Computed values

Calculations on AsBiO4 (space group Cmcm) with LDA+U yield a calculated energy gap of 1.7 eV. With GGA-PBE, we obtain for trigonal Hf5TiC2N4 (space group #164) a ΔHf of -1.6 eV per atom. Calculations on magnesite (MgCO3) (space group R-3c) (+2.4% uniaxial strain along [11-20]) with PET-OMat-S (machine-learned potential) yield a mean atomic volume of 10 Å³/atom. When unstrained MgCO3 (R-3c) is measured, the volume is 9.30 Å³/atom (diffraction). With GGA-PBE, we obtain for HfSi2O6 (space group C222) (at 12 GPa) an electron band mass of 0.64 m_e. Calculations on monoclinic Al3B3N5As (space group #8) with HSE06@PBE yield a calculated minimum direct band gap of 1.867 eV. With revPBE, we obtain for matlockite (PbFCl) (space group #129) (under an applied pressure of 4 GPa) a calculated energy gap of 3.5 eV. When PbFCl (P4/nmm) at ambient pressure is measured, the band gap is 5.2 eV (single crystal, reflection spectroscopy). Calculations on monoclinic YScSi2O7 (space group #5) ((100) plane strained biaxially by +1.6%, remaining dimensions unchanged) with GW (G0W0@PBE) yield a calculated energy gap of 7.5 eV. With LDA, we obtain for rhombohedral Cd2SSe (space group #160) (remark: without LO-TO splitting) a highest phonon wavenumber at q = 0 (without LO–TO splitting) of 282 cm^-1.